Q: What does PBE give for Co$_{2}$Pd (110) [I4/mmm] (7.5 Å film)?
A: The theoretical E$_{gap}$ is 0.00 eV.

Q: What does rev-vdW-DF2 give for a two-dimensional (2D) nanosheet of SnGe$_{3}$AsS$_{2}$Cl [Pm] (1 layer) (remark: doubtful)?
A: The ionization energy is 4.38 eV.

Q: What does PBE0@PBE give for a two-dimensional (2D) nanosheet of As$_{2}$Sb$_{2}$Br$_{5}$ClI$_{6}$ (remark: doubtful)?
A: The ionization energy is 7.72 eV.

Q: What does vdW-DF-C09 give for a neutral N vacancy in FeOCl-type TiNI (24-atom cell, from the pure elements) (remark: doubtful: it includes the strain energy of another functional's geometry)?
A: The ΔE$_{f}$ is 3.06 eV.

Q: What does r2SCAN give for the (10-10) surface of SrCa2F6 [P-3m1] (13.6 Å film)?
A: The surface formation energy is 0.83 J/m².

Q: What does HSE06@PBE give for the (010) surface of InGaN2 [Cm] (6.7 Å film)?
A: The theoretical minimum vertical band gap is 1.848 eV.
Experiment gives In0.5Ga0.5N (alloy, wurtzite, P63mc) a band gap of 1.75 eV (film, 295 K, optical absorption).

Q: What does WC give for Ta$_{2}$WMo (010) [Immm] (9.2 Å film)?
A: The vacuum work function is 4.80 eV.

Q: What does r2SCAN give for Ag$_{4}$Al [R$\bar{3}$m]?
A: The E$_{f}$ is -0.01 eV per atom.

Task: estimate the PBE+D3(BJ) result for HgZn$_{3}$S$_{4}$ (11$\bar{2}$0) [P3m1] (7.7 Å film).
Answer: ionization energy 5.95 eV

Q: What does PBE+D3(BJ) give for ZrMo$_{2}$S$_{6}$ [Cm]?
A: The mean atomic volume is 18.3 A^3/atom.

Q: What does LDA give for TiNiGe (010) [Pnma] (5.6 Å film)?
A: The vacuum work function is 4.80 eV.

Task: estimate the LDA result for Ga substituting for Al in W3AlC2 [P63/mmc] (16.7% Ga).
Answer: DOS near E$_{F}$ (about ±0.4 eV) 0.602 states/eV per atom